Computed values

* Au₂Sc (I4/mmm, #139): AM05 lattice parameter a 3.504 Å, lattice parameter c 8.697 Å; vs experiment: a = 3.508, c = 8.725 Å (MoSi2 type)
* monoclinic molybdenum dioxide (P2₁/c, #14): HSE06 average volume per atom 10.9 Å3/atom; vs experiment: volume = 10.96 Å³/atom (diffraction)
* hcp Cd (P63/mmc): BLYP average volume per atom 27.3 Å3/atom; vs experiment: volume = 21.59 Å³/atom (diffraction)
* chalcopyrite copper gallium telluride: rVV10 ΔH_f -0.24 eV atom⁻¹; vs experiment: formation enthalpy = -168.2 kJ/mol
* α-calcium tetraborate: PET-OMat (a learned potential that was trained on PBE), at its own relaxed structure and not DFT's average volume per atom 10.3 Å3/atom
* α-TeO2 (P41212): PBE average volume per atom 15.9 Å3/atom; vs experiment: volume = 14.70 Å³/atom (diffraction)
* hexagonal close-packed zinc: rVV10 longitudinal sound velocity 3.77 km s⁻¹, shear wave velocity 2.16 km s⁻¹, Debye temperature (Θ_D) 263 K; vs experiment: longitudinal speed of sound = 4200 m/s, transverse speed of sound = 2.41 km/s (polycrystal, 293 K), Debye temperature = 310 K (hexagonal)
* spinel-type potassium tetracyanomercurate: LAK ΔH_f 0.02 eV atom⁻¹; vs experiment: formation enthalpy = -32.2 kJ/mol
* alpha-NbO2 (I41/a): HSE06 computed E_g 1.54 eV; vs experiment: band gap = 0.88 eV
* KGaSnSe4 (I222): vdW-DF3-opt2 ΔH_f -0.67 eV atom⁻¹
* Cs2AgBiBr6 (Fm-3m): PBE0 elastic tensor component C33 33.9 GPa, elastic tensor component C44 6.9 GPa, elastic tensor component C66 6.9 GPa; vs experiment: C44 = 8.56 GPa (single crystal, inelastic X-ray scattering)
* cubic cesium silver indium chloride: B3LYP computed minimum direct band gap 2.78 eV